First-principles data

Calculations on Cu2 Hf1 Se3 in C2/m, monoclinic with MACE-MPA-0 (machine-learned potential) yield a volume of 21.6 Å³ per atom.
Calculations on Ca1 Cd1 I4 in C2/m, monoclinic with r2SCAN+D3(BJ) yield a volume of 38.4 Å³ per atom.
With PET-OMat-S (machine-learned potential), we obtain for Al4 Co3 Ir1 in Pmmm, orthorhombic a volume of 12.2 Å³ per atom.
With PET-OMat-S (machine-learned potential), we obtain for Co2 In3 in P-3m1, trigonal a volume of 17.9 Å³ per atom.
Calculations on TiGeO4 in P21/c with r²SCAN yield a volume of 9.9 Å³ per atom.
Calculations on Mo1 Ni5 Pt6 in Immm, orthorhombic with EAM (force field) yield a volume of 13.1 Å³ per atom.
With PBEsol, we obtain for La2 Pt1 Se1 in R-3m, rhombohedral a volume of 27.4 Å³ per atom.
Calculations on Pt3Ga in I4/mcm with PBEsol yield a volume of 14.7 Å³ per atom. Measurements on Pt3Ga (P4/mbm) find a volume of 14.76 Å³/atom (diffraction).